Calculated properties

Al3B2GaP6 (space group Cm) ((100) plane strained biaxially by -3%) was studied in PET-MAD-S 1.6 (machine-learned potential), where its ΔE vs. the undeformed cell equals 20.24 meV/atom and its average in-plane stress (tensile positive) equals -6.468 GPa. BiF6Tl3 (space group Fm-3m) was studied in PBE, where its mean atomic volume equals 24 Å3/atom. A 2D slab of BCGaO (constrained to the AlBCO lattice) was studied in SevenNet-l3i5 (machine-learned potential), where its lowest zone-center optical phonon frequency (negative if imaginary) equals 67.39 1/cm. tetragonal lanthanum carbide (space group I4/mmm) (at p = 2 GPa) was studied in PBE, where its lowest zone-center optical phonon frequency (negative if imaginary) equals 283.2 1/cm. Bi2RuVO6 (space group P4/mmm) (at 12 GPa) was studied in r2SCAN (remark: doubtful), where its density of states within about 0.2 eV of the Fermi energy equals 0.484 states/eV per atom, its spin polarization around the Fermi energy equals 82.52 % and its largest on-site spin moment equals 1.091 μB. Within Stillinger-Weber (force field), CdHgS2 (space group P3m1) is found to have an isotropic shear modulus μ (Hill approximation) of 32.37 GPa, a modulus of elasticity (Hill average) of 83.23 GPa, an elastic tensor component C11 of 110.1 GPa, an elastic tensor component C12 of 43.64 GPa, an elastic tensor component C13 of 39.90 GPa and an elastic tensor component C33 of 115.4 GPa. Within PET-OMat-S (machine-learned potential), KS (space group P-62m) is found to have a mean atomic volume of 31 Å3/atom. Ti3NiSi4 (space group Pm) (+1.5% uniaxial strain along [001]) was studied in r2SCAN, where its density of states within about 0.2 eV of the Fermi energy equals 0.569 states/eV per atom. Ge3NaRh (space group I4mm) was studied in PET-OMat-S (machine-learned potential), where its mean atomic volume equals 20 Å3/atom. Within PBE, ilmenite magnesium titanium trioxide (at p = 2.5 GPa) is found to have a calculated E_g of 3.7 eV. Experiment gives MgTiO3 (geikielite, R-3) at ambient pressure a band gap of 3.7 eV. Within rev-vdW-DF2, SnTe3Tl2 (space group C2/m) ((001) plane strained biaxially by -2.4%) is found to have a unit cell dimension a of 23.78 Å, a b-axis length of 4.259 Å, a lattice constant c of 8.196 Å, a calculated density of 7.303 g/cm³, a ⟨d_NN⟩ of 2.990 Å and a shortest Te nearest-neighbour distance of 2.759 Å. When unstrained SnTe3Tl2 (orthorhombic, Pnma) is measured, the density is 7.53 g/cm³ (directly measured). Nb3O9Pb2Sn (space group P-3m1) was studied in PBE+U, where its calculated E_g equals 0.0 eV. zinc-blende GeSi (space group F-43m) (at p = 6 GPa) was studied in CHGNet 0.3.0+D3(BJ) (machine-learned potential) (remark: without LO-TO splitting), where its maximum zone-center phonon frequency (no LO-TO splitting) equals 376 1/cm. Experiment gives Si0.5Ge0.5 (diamond-type random alloy, Fd-3m) a highest zone-centre phonon of 490 cm⁻¹ (film, 300 K, Raman scattering). Within PBE, Bi2MgO6 (space group P4_2/mnm) is found to have a mean atomic volume of 14 Å3/atom. Within MACE-MPA-0+D3(BJ) (machine-learned potential), magnesium selenide (space group P6_3mc) is found to have a mean atomic volume of 26 Å3/atom. NbSiCSn (space group Pmm2) was studied in PBE, where its heat of formation equals 0.5 eV per atom.